Calculated properties

Formula	Space group	Case	Method	Remark	Result	lab value
hexagonal In2ScAlO6	P-6m2	-	AM05	-	calculated max. energy gap near EF 2.208 eV; calculated energy gap between occupied and unoccupied states 2.208 eV	-
trigonal ordered In0.25Ga0.75S	P3m1	phosphorus substituting for sulfur (site 2 of 4), 1 in every 16 substituted	r²SCAN+D3(BJ)	-	calculated max. energy gap near EF 1.113 eV; calculated energy gap between occupied and unoccupied states 0.000 eV	-
α-lithium oxide	-	sodium substituting for lithium, 1 in every 16 substituted	r²SCAN+D3(BJ)	-	calculated max. energy gap near EF 5.576 eV; calculated energy gap between occupied and unoccupied states 5.576 eV	undoped Li2O (Fm-3m): optical gap = 6.6 eV (optical absorption)
Li3SbS3	R-3	neutral S vacancy, 28-atom cell	PBEsol	-	calculated max. energy gap near EF 1.065 eV; calculated energy gap between occupied and unoccupied states 1.065 eV	-
tetragonal ordered AlAs0.5P0.5	P-4m2	-	HSE06	-	calculated max. energy gap near EF 1.947 eV; calculated energy gap between occupied and unoccupied states 1.947 eV	-
2H delafossite copper indium oxide	-	palladium substituting for copper, 1 in every 8 substituted	PBEsol	doubtful	calculated max. energy gap near EF 0.239 eV	-
vacancy-ordered double perovskite rubidium hexachlorostannate	-	-	HSE06@PBE	-	calculated max. energy gap near EF 3.897 eV; calculated energy gap between occupied and unoccupied states 3.897 eV	optical gap = 4.42 eV (powder, diffuse reflectance)
orthorhombic Mg3Ti2O7	Cmc2_1	vanadium substituting for titanium, 25% V substitution	HSE03	doubtful	calculated max. energy gap near EF 2.542 eV	-
orthorhombic Pb2ScNbO6 (lead scandium niobate)	Amm2	neutral lead vacancy, 30 atoms/cell	PBEsol	-	calculated max. energy gap near EF 1.757 eV; calculated energy gap between occupied and unoccupied states 0.666 eV	undoped Pb2ScNbO6 (alloy, Pm-3m): band gap = 3.2 eV (optical absorption edge)
SnSi5C6	P31m	Ge substituting for Si (site 2 of 2), 1 in 15	HSE06@PBE	-	calculated max. energy gap near EF 3.342 eV; calculated energy gap between occupied and unoccupied states 3.342 eV	-
monoclinic GaAl2BP4	Pm	arsenic substituting for phosphorus (site 6 of 8), 1 in every 16 substituted	PBE	-	calculated max. energy gap near EF 0.829 eV; calculated energy gap between occupied and unoccupied states 0.829 eV	-
tetragonal ScGe2NbO8	I-4	-	r²SCANh	-	calculated max. energy gap near EF 4.277 eV; calculated energy gap between occupied and unoccupied states 4.277 eV	-
trigonal InGaAlP3	P3m1	cadmium substituting for indium, 1 in every 4 substituted	PBEsol	-	calculated max. energy gap near EF 0.883 eV; calculated energy gap between occupied and unoccupied states 0.000 eV	-
trigonal MgPbI4	P-3m1	neutral iodine vacancy (next to 3 Pb), 24 atoms/cell	HSE06@PBE	-	calculated max. energy gap near EF 1.599 eV; calculated energy gap between occupied and unoccupied states 0.603 eV; net magnetic moment of the simulation cell (spin only) 1 μ_B; maximum local spin moment 0.095 μ_B	-
ZnSiN2	R-3m	Al substituting for Zn, 1 in 7	revPBE	-	calculated max. energy gap near EF 2.343 eV; calculated energy gap between occupied and unoccupied states 0.000 eV	-
monoclinic CsRbGe2Br6	Pm	-	PBEsol	-	calculated max. energy gap near EF 2.958 eV; calculated energy gap between occupied and unoccupied states 2.958 eV	-
orthorhombic BiSeI (bismuth selenoiodide)	Pnma	-	HSE06@PBE	-	calculated max. energy gap near EF 2.212 eV; calculated energy gap between occupied and unoccupied states 2.212 eV	optical gap = 1.28 eV (optical absorption)
trigonal Sn2GeSeTe2	P3m1	-	PBEsol	-	calculated max. energy gap near EF 0.216 eV; calculated energy gap between occupied and unoccupied states 0.216 eV	-
trigonal Ge2Sc2Te5	P-3m1	mercury substituting for scandium, 1 in every 8 substituted	rev-vdW-DF2	-	calculated max. energy gap near EF 0.291 eV; calculated energy gap between occupied and unoccupied states 0.000 eV	-
trigonal ZrSnS2Se2	P3m1	bromine substituting for sulfur (next to 3 Sn), 1 in every 8 substituted	HSE06	-	calculated max. energy gap near EF 0.970 eV; calculated energy gap between occupied and unoccupied states 0.000 eV	-
α-silicon nitride	-	-	HSE06@PBE	-	calculated max. energy gap near EF 6.172 eV; calculated energy gap between occupied and unoccupied states 6.172 eV	optical gap = 5.6 eV (powder, diffuse reflectance edge)
Zr2TiGeO8	Cm	N substituting for O (site 6 of 8), 4.17% N	PBEsol	-	calculated max. energy gap near EF 1.982 eV; calculated energy gap between occupied and unoccupied states 0.455 eV	-
trigonal ordered Si0.5Ge0.5	P3m1	-	vdW-DF-cx	-	calculated max. energy gap near EF 0.342 eV; calculated energy gap between occupied and unoccupied states 0.342 eV	Si0.5Ge0.5 (alloy, amorphous): optical gap = 1.43 eV (film, hydrogenated a-Si,Ge:H, about 50 at.% Ge, magnetron sputtered, Tauc plot)
tetragonal BaSrTi2O6 (BST50)	P4mm	iron substituting for titanium (6-fold site), 1 in every 6 substituted	PBE	-	calculated max. energy gap near EF 0.531 eV; calculated energy gap between occupied and unoccupied states 0.000 eV	BaSrTi2O6 (alloy, Pm-3m): band gap = 3.46 eV (film, optical absorption edge)